{"compound": "Y-123 (YBa2Cu3O7)", "system": "+1.5% shear strain between [010] and [100]", "method": "PW91", "D(E) averaged from about 0.4 eV below to about 0.4 eV above E_F [states/eV per atom]": 0.334}
{"compound": "ordered Hf3Ta0.5Nb0.5C4", "space_group": "C2/m", "method": "PBEsol", "D(E) averaged from about 0.4 eV below to about 0.4 eV above E_F [states/eV per atom]": 0.224}
{"compound": "Fe3O4", "space_group": "Fd-3m", "method": "PBEsol", "remark": "not the ground state", "D(E) averaged from about 0.4 eV below to about 0.4 eV above E_F [states/eV per atom]": 0.871, "spin polarization near E_F [%]": -92.59, "highest spin moment of any atom [μB]": 3.357, "experiment": "ordered moment = 3.6 μB (single crystal, for Fe, 298 K, B (octahedral) site, possibly 1.2% Ti, room temperature uncertain)"}
{"compound": "CoAl", "space_group": "Imma", "method": "optB88-vdW", "remark": "doubtful", "D(E) averaged from about 0.4 eV below to about 0.4 eV above E_F [states/eV per atom]": 0.884}
{"compound": "rock salt NiO", "method": "rVV10", "remark": "not the ground state", "D(E) averaged from about 0.4 eV below to about 0.4 eV above E_F [states/eV per atom]": 0.475, "spin polarization near E_F [%]": -5.75, "arithmetic mean of the Voigt and Reuss shear moduli [GPa]": 54.40, "Young's modulus (Voigt–Reuss–Hill average) [GPa]": 147.7, "highest spin moment of any atom [μB]": 1.494, "isotropic Poisson ratio (VRH)": 0.357, "experiment": "shear modulus = 90.77 GPa (single crystal, 298 K), Young's modulus = 231.9 GPa (single crystal, 298 K), ordered moment = 1.9 μB (for Ni), Poisson's ratio = 0.28 (single crystal, 298 K)"}
{"compound": "Na4Fe3ZnAs4", "space_group": "Pmm2", "system": "+1% uniaxial strain along [100]", "method": "TPSS", "D(E) averaged from about 0.4 eV below to about 0.4 eV above E_F [states/eV per atom]": 0.541, "spin polarization near E_F [%]": -26.17, "highest spin moment of any atom [μB]": 2.628}
{"compound": "GeScInTe4", "space_group": "F222", "method": "PW91", "remark": "doubtful", "D(E) averaged from about 0.4 eV below to about 0.4 eV above E_F [states/eV per atom]": 0.421}
{"compound": "thiospinel CuTi2S4", "space_group": "Fd-3m", "system": "-1% biaxial strain in the (001) plane", "method": "PBE", "remark": "doubtful", "D(E) averaged from about 0.4 eV below to about 0.4 eV above E_F [states/eV per atom]": 0.475}
{"compound": "CsOs2O6", "space_group": "Fd-3m", "system": "-3% biaxial strain in the (001) plane", "method": "PBEsol", "D(E) averaged from about 0.4 eV below to about 0.4 eV above E_F [states/eV per atom]": 0.568, "strain energy [meV per atom]": 23.13, "mean in-plane stress σ_∥ (positive = tensile) [GPa]": -8.654}
{"compound": "WMo2SnSe8", "space_group": "P-6m2", "method": "LDA", "D(E) averaged from about 0.4 eV below to about 0.4 eV above E_F [states/eV per atom]": 0.189}
{"compound": "Sb3Te4", "space_group": "P6_3/m", "method": "PBE", "remark": "doubtful", "D(E) averaged from about 0.4 eV below to about 0.4 eV above E_F [states/eV per atom]": 0.443}
{"compound": "TiSiGe", "space_group": "C2/m", "system": "+2.4% biaxial strain in the (001) plane", "method": "WC", "D(E) averaged from about 0.4 eV below to about 0.4 eV above E_F [states/eV per atom]": 0.376}
{"compound": "TaWMo2Se8", "space_group": "Cm", "system": "+1.5% uniaxial strain along [001]", "method": "GFN1-xTB (tight binding)", "D(E) averaged from about 0.4 eV below to about 0.4 eV above E_F [states/eV per atom]": 0.302, "strain energy [meV per atom]": 1.833, "stress along the uniaxial loading direction (positive for tension) [GPa]": 2.066}
{"compound": "MoReTe4", "space_group": "C2/m", "system": "+2.4% uniaxial strain along [010]", "method": "PBEsol", "D(E) averaged from about 0.4 eV below to about 0.4 eV above E_F [states/eV per atom]": 0.426}
{"compound": "Mo3ReS4Te4", "space_group": "Pm", "method": "r2SCAN+D3(BJ)", "D(E) averaged from about 0.4 eV below to about 0.4 eV above E_F [states/eV per atom]": 0.304}
{"compound": "ordered Sn0.25Si1.75GeC", "space_group": "P3m1", "system": "at 10 GPa", "method": "r2SCAN", "remark": "doubtful: the cells may differ in a second way, such as a distortion that only some of them made, so their differences needn't come from the stated change", "D(E) averaged from about 0.4 eV below to about 0.4 eV above E_F [states/eV per atom]": 0.260}
{"compound": "ordered Sb2Te0.5Se0.5", "space_group": "P-3m1", "system": "+2.25% uniaxial strain along [0001]", "method": "PBEsol", "remark": "doubtful", "D(E) averaged from about 0.4 eV below to about 0.4 eV above E_F [states/eV per atom]": 0.432}
{"compound": "TiPd4Te6Se4", "space_group": "P3m1", "method": "LDA", "D(E) averaged from about 0.4 eV below to about 0.4 eV above E_F [states/eV per atom]": 0.508}
{"compound": "NbMo2ReS8", "space_group": "P-6m2", "method": "PBE+D3(BJ)", "D(E) averaged from about 0.4 eV below to about 0.4 eV above E_F [states/eV per atom]": 0.395, "spin polarization near E_F [%]": 8.98}
{"compound": "Sr3Ru2SnO9", "space_group": "Cmmm", "system": "+1.5% biaxial strain in the (001) plane, other dimensions held", "method": "PBEsol", "D(E) averaged from about 0.4 eV below to about 0.4 eV above E_F [states/eV per atom]": 0.369, "spin polarization near E_F [%]": -12.61, "highest spin moment of any atom [μB]": 1.340}
{"compound": "HfZrCN", "space_group": "Pm", "method": "PBEsol", "D(E) averaged from about 0.4 eV below to about 0.4 eV above E_F [states/eV per atom]": 0.240}
{"compound": "Ge3C2S2", "space_group": "P3", "system": "+1% biaxial strain in the (0001) plane", "method": "AM05", "D(E) averaged from about 0.4 eV below to about 0.4 eV above E_F [states/eV per atom]": 0.172}
{"compound": "Zr3Si3P8", "space_group": "P-6", "method": "BLYP", "D(E) averaged from about 0.4 eV below to about 0.4 eV above E_F [states/eV per atom]": 0.329}
{"compound": "Ta2WRu9", "space_group": "P4/mmm", "method": "WC", "D(E) averaged from about 0.4 eV below to about 0.4 eV above E_F [states/eV per atom]": 1.011}
{"compound": "LiInTe2", "space_group": "Fd-3m", "method": "PBE+SOC", "remark": "doubtful", "D(E) averaged from about 0.4 eV below to about 0.4 eV above E_F [states/eV per atom]": 0.267}
{"compound": "CoNb3S6", "space_group": "P6322", "system": "-3% biaxial strain in the (0001) plane", "method": "GFN1-xTB (tight binding)", "D(E) averaged from about 0.4 eV below to about 0.4 eV above E_F [states/eV per atom]": 0.715, "strain energy [meV per atom]": 11.34, "mean in-plane stress σ_∥ (positive = tensile) [GPa]": -4.475}
{"compound": "ordered PtS0.75Se0.75Te0.5", "space_group": "Pm", "method": "LDA", "D(E) averaged from about 0.4 eV below to about 0.4 eV above E_F [states/eV per atom]": 0.264}
{"compound": "HfV3Si8", "space_group": "Amm2", "system": "+1.5% uniaxial strain along [001]", "method": "LDA", "D(E) averaged from about 0.4 eV below to about 0.4 eV above E_F [states/eV per atom]": 0.547}
{"compound": "Al6N5Sb", "space_group": "P3m1", "method": "PBE", "remark": "doubtful", "D(E) averaged from about 0.4 eV below to about 0.4 eV above E_F [states/eV per atom]": 0.107}
{"compound": "MgCu2O3", "space_group": "P4mm", "system": "at 6 GPa", "method": "LDA", "remark": "doubtful", "D(E) averaged from about 0.4 eV below to about 0.4 eV above E_F [states/eV per atom]": 0.334}
{"compound": "AuGaPAs", "space_group": "Pm", "method": "optB88-vdW", "D(E) averaged from about 0.4 eV below to about 0.4 eV above E_F [states/eV per atom]": 0.390}
{"compound": "Ag5CuSn2", "space_group": "Pm", "method": "r2SCAN", "D(E) averaged from about 0.4 eV below to about 0.4 eV above E_F [states/eV per atom]": 0.256}